crystal, space group, expt., functional, remark, E_f [eV per atom]
Fe2P-type Pt2Ge, P-62m, -, optB88-vdW, -, -0.31
Pb₃ZnSe₄, #121, -, HSE06 hybrid DFT, -, -0.46
Ca₃STe₂, #164, -, DFT (PBEsol), -, -1.81
Mo₂WAl₉, #69, -, PET-OMAD-S (machine-learned potential), -, -0.22
HgBe₃S₂Se₂, #25, -, r2SCAN meta-GGA, -, -0.81
YScN₂, #65, -, SCAN, doubtful: it includes the strain energy of another functional's geometry, -2.06
NaCaAsO₄, #82, -, WC, -, -1.97
indium(II) selenide, #139, InSe (phase not stated): formation enthalpy = -120 kJ/mol, r²SCAN+D4, -, -0.61
TaNb₂Ru₆Pt₃, #12, -, AM05, doubtful: it includes the strain energy of another functional's geometry, -0.39
V₄Ir₆AlIn, #139, -, SCAN, doubtful: it includes the strain energy of another functional's geometry, -0.63
GaBAl₄N₆, #8, -, RPA@r²SCAN, -, -1.23
TaNbW₈Mo₂, #8, -, PET-OMAD-S (machine-learned potential), -, -0.05
Sr₂ScAlO₆, #225, -, MACE-MPA-0 (machine-learned potential), -, -2.88
NaClF₂, #194, -, RPA@r²SCAN, -, -1.69
Sr2Cu3AgTe4, C222, -, PET-OMat-S (machine-learned potential), -, -0.62
LiAg₃TiSe₄, #215, -, HSE06 hybrid DFT, -, -0.75
Pb₃SnO₆, #148, -, RPA@r²SCAN, -, -1.32
Au₂Cu₃In, #189, -, rSCAN, doubtful: it includes the strain energy of another functional's geometry, -0.01
CaNiCuSi, P63mc, -, r2SCAN meta-GGA, -, -0.45
MgGa₂Ge₂, #139, -, AM05, doubtful: it includes the strain energy of another functional's geometry, 0.08
AuSn, #11, "AuSn (P63/mmc): formation enthalpy = -30.5 kJ/mol (at 273 K, by metal solution calorimetry)", RPA@r²SCAN, -, -0.10
beta-ruthenium tetraphosphide, -, -, HSE06 hybrid DFT, -, -0.62
BaAl₂Te₂Se₂, #30, -, r2SCAN meta-GGA, -, -1.29
PdAuAgGa, #119, -, PET-OMat-S (machine-learned potential), -, -0.24